First-principles data

With GGA-PBE, we obtain for orthorhombic ordered Mo$_{5}$Ge$_{1.5}$Si$_{1.5}$ in Fmm2, orthorhombic an average volume per atom of 15 Å^3/atom. Calculations on Al4TaC4 in P-3m1 with SevenNet-0 (machine-learned potential) yield an average volume per atom of 12 Å^3/atom. With MACE-MPA-0 (machine-learned potential), we obtain for monoclinic BiIn$_{2}$Ag$_{9}$ in P2/m, monoclinic (remark: doubtful) an average volume per atom of 20 Å^3/atom. Experiment gives unstrained Os (P63/mmc) a volume of 13.98 Å³/atom (diffraction). Calculations on hexagonal close-packed Os (+1.5% biaxial strain parallel to (0001)) with GGA-PBEsol yield an average volume per atom of 14 Å^3/atom. With r²SCAN, we obtain for SmAuGa3 in I-4m2 an average volume per atom of 20 Å^3/atom. Calculations on trigonal AlIn$_{2}$N$_{2}$As in P3m1, trigonal with r²SCAN yield an average volume per atom of 18 Å^3/atom. Experimentally, unstrained Ta2O5 (Pmmm) has a volume of 12.73 Å³/atom (diffraction). Calculations on orthorhombic Ta$_{2}$O$_{5}$ in Pmmn, orthorhombic (-1.2% biaxial strain parallel to (001)) with GGA-PBEsol yield an average volume per atom of 14 Å^3/atom. Experiment gives unstrained WO3 (P21/c) a volume of 13.22 Å³/atom (diffraction). With GGA-PBEsol, we obtain for cubic WO$_{3}$ in Pm$\bar{3}$m, cubic (under uniaxial strain of +2.4% in the [111] direction) an average volume per atom of 14 Å^3/atom.